[r²SCAN+D3(BJ)] cubic Li3AgCl4 (Pm-3m, #221): CBM effective mass = 0.35 m_0
[GW (G0W0 from PBE)] rock salt lithium fluoride: calculated minimum direct band gap = 13.67 eV; vs experiment: band gap = 13.7 eV (rock salt, mostly low-temperature values)
[DFT (LDA)] cubic lead difluoride (remark: without LO-TO splitting): maximum zone-center phonon frequency (no LO-TO splitting) = 259 cm⁻¹; vs experiment: highest zone-centre phonon = 257 cm⁻¹ (300 K, Raman scattering)
[GW (G0W0 from PBE)] cubic Li3Sb (lithium antimonide) (Fm-3m, #225), under uniaxial strain of +1% in the [111] direction: calculated minimum direct band gap = 3.033 eV; vs experiment: Li3Sb (Fm-3m): smallest direct gap = 3.1 eV (film, optical)